{"compound": "Co7Sn", "space_group": "Fm-3m", "system": "+0.8% uniaxial strain along [110]", "method": "MACE-MPA-0 (machine-learned potential)", "volume [Å³ per atom]": 12.1}
{"compound": "Na2H11PO8", "space_group": "Pmn21", "system": "+1.5% uniaxial strain along [100]", "method": "PET-OMat-S+D3(BJ) (machine-learned potential)", "remark": "without LO-TO splitting", "top optical phonon [cm⁻¹]": 3508}
{"compound": "tetragonal ordered TiSi₀.₅Ge₀.₅O₄", "space_group": "I4̄m2, no. 119", "system": "using the Zr₂SiGeO₈ cell parameters", "method": "ωB97X", "calculated band gap [eV]": 8.87}
{"compound": "hexagonal SnNbMo₂S₈", "space_group": "P6̄m2, no. 187", "method": "r2SCAN+D3(BJ)", "volume [Å³ per atom]": 19.3}
{"compound": "monoclinic ordered Zr₀.₅Hf₀.₅WC₂", "space_group": "C2/m, no. 12", "system": "using the ZrW₂TiC₄ cell parameters", "method": "r²SCAN", "density of states within about 0.2 eV of the Fermi level [states/eV per atom]": 0.262}
{"compound": "monoclinic TaNbPdTe₆", "space_group": "Cm, no. 8", "method": "rVV10", "calculated band gap [eV]": 0.00}
{"compound": "monoclinic sodium antimony disulfide", "space_group": "C2/c, no. 15", "method": "HSE06", "calculated smallest direct gap [eV]": 1.649, "measured": "NaSbS2 (alloy, Fm-3m): smallest direct gap = 2.0 eV (film, optical absorption)"}
{"compound": "InAlB2P4", "space_group": "P3m1", "system": "-3% biaxial strain in the (0001) plane", "method": "HSE06", "density of states within about 0.2 eV of the Fermi level [states/eV per atom]": 0.093}
{"compound": "Mg2MnN3", "space_group": "P-1", "system": "-2% uniaxial strain along [001]", "method": "r²SCAN", "largest spin moment on one atom [μB]": 1.390}
{"compound": "trigonal Mn₂FePd₉", "space_group": "P3̄m1, no. 164", "method": "PBEsol+DMFT", "largest lasting moment of a d shell in the paramagnet [μB]": 4.103, "largest instantaneous moment of a d shell [μB]": 4.181}
{"compound": "tetragonal BeCd₂HgS₄", "space_group": "I4̄2m, no. 121", "method": "MN15", "calculated band gap [eV]": 3.59}
{"compound": "rhombohedral CaSbS₃", "space_group": "R3̄, no. 148", "method": "N12", "remark": "doubtful: it includes the strain energy of another functional's geometry", "energy of formation [eV per atom]": -0.72}
{"compound": "eta-Mn3N2", "space_group": "I4/mmm", "system": "spins alternating (110) planes", "method": "HSE06", "calculated band gap [eV]": 0.00}
{"compound": "monoclinic ordered Mg₀.₄Cd₀.₄Zn₀.₂Se", "space_group": "Cm, no. 8", "method": "B1WC", "calculated smallest direct gap [eV]": 2.304}
{"compound": "orthorhombic Sc₂MnCuAl₄", "space_group": "Amm2, no. 38", "method": "r²SCAN", "net moment [μB per atom]": 0.30}
{"compound": "CH3SiNO", "space_group": "Pnma", "system": "at 2 GPa", "method": "HSE06+D3(BJ)", "calculated smallest direct gap [eV]": 7.052}
{"compound": "orthorhombic ordered Mg₀.₅Zn₀.₅LaIn", "space_group": "Immm, no. 71", "method": "PBEsol", "volume [Å³ per atom]": 26.5}
{"compound": "tetragonal Ta₂Ni", "space_group": "I4/mmm, no. 139", "system": "using the Ta₂Pt cell parameters", "method": "r²SCAN", "mean distance to the nearest neighbour [Å]": 2.803, "mean distance from the Ni site to its 12 nearest neighbours [Å]": 2.810}
{"compound": "CrPt5", "space_group": "Pm", "method": "PBEsol", "density of states within about 0.4 eV of the Fermi level [states/eV per atom]": 1.263, "largest spin moment on one atom [μB]": 2.455}
{"compound": "LiCo2SbSe4", "space_group": "I-42m", "method": "MACE-MPA-0 (machine-learned potential)", "remark": "without LO-TO splitting", "top optical phonon [cm⁻¹]": 356}
{"compound": "monoclinic Ag₂ZnSiSSe₃", "space_group": "Cm, no. 8", "system": "using the Ag₂CdSiSSe₃ cell parameters", "method": "LDA", "remark": "doubtful: the gap is so narrow that the bands may be inverted", "mean electron mass [electron masses]": 0.06}
{"compound": "Ta4Rh", "space_group": "I4/m", "method": "PET-OMat-S (machine-learned potential)", "energy of formation [eV per atom]": -0.22}
{"compound": "orthorhombic CsRbNiCl₅", "space_group": "Imm2, no. 44", "method": "HSE06", "calculated band gap [eV]": 1.80}
{"compound": "rhombohedral Cr₄Mo", "space_group": "R3̄m, no. 166", "method": "r²SCAN", "density [g/cm³]": 8.236, "mean distance to the nearest neighbour [Å]": 2.489, "lattice constant a [Å]": 4.109, "lattice constant c [Å]": 12.57, "mean distance from the Cr site to its 14 nearest neighbours [Å]": 2.682}
{"compound": "Hf3ScBi2", "space_group": "P-4m2", "method": "PBEsol", "density of states within about 0.2 eV of the Fermi level [states/eV per atom]": 0.961}
{"compound": "tetragonal MnPd₂Ni", "space_group": "P4/mmm, no. 123", "method": "PBEsol", "remark": "not the ground state", "density [g/cm³]": 10.10, "mean distance to the nearest neighbour [Å]": 2.613, "lattice constant a [Å]": 2.764, "lattice constant c [Å]": 7.023, "mean distance from the Pd site to its 12 nearest neighbours [Å]": 2.673}
{"compound": "orthorhombic ordered Ga₀.₅Al₀.₅As₀.₅Sb₀.₅", "space_group": "Pmc2₁, no. 26", "method": "SCAN", "mean electron mass [electron masses]": 0.06}
{"compound": "tetragonal V₂Mn", "space_group": "I4/mmm, no. 139", "method": "MACE-MPA-0 (machine-learned potential)", "volume [Å³ per atom]": 12.4}
{"compound": "orthorhombic BaZnHgGa₂", "space_group": "Imm2, no. 44", "method": "HSE06", "lowest optical phonon at the zone centre (negative if imaginary) [cm⁻¹]": 55.03}
{"compound": "Au3Cu2", "space_group": "R-3m", "method": "SevenNet-l3i5 (machine-learned potential)", "shear modulus (Hill average) [GPa]": 18.76, "Young's modulus (Hill average) [GPa]": 53.75, "elastic constant C11 [GPa]": 163.1, "elastic constant C12 [GPa]": 131.5, "elastic constant C13 [GPa]": 106.4, "elastic constant C33 [GPa]": 183.6}
{"compound": "orthorhombic InBi₃Se₂Te₄", "space_group": "Imm2, no. 44", "method": "PET-OMat-S (machine-learned potential)", "energy of formation [eV per atom]": -0.11}
{"compound": "cubic ordered Hf₀.₇₅Ti₀.₂₅O₂", "space_group": "Pm3̄m, no. 221", "method": "BEEF-vdW", "energy of formation [eV per atom]": -3.30}